Task: estimate the HSE06 result for tetragonal GaInAsP (space group P-4m2) (-0.75% uniaxial strain along [001]).
Answer: volume 24 Å³/atom

Measurements on unstrained Co2C (Pnnm) find a volume of 9.38 Å³/atom (diffraction).
Task: estimate the HSE06 result for orthorhombic cobalt carbide Co2C (space group Pnnm) (+2.4% uniaxial strain along [100]).
Answer: volume 9 Å³/atom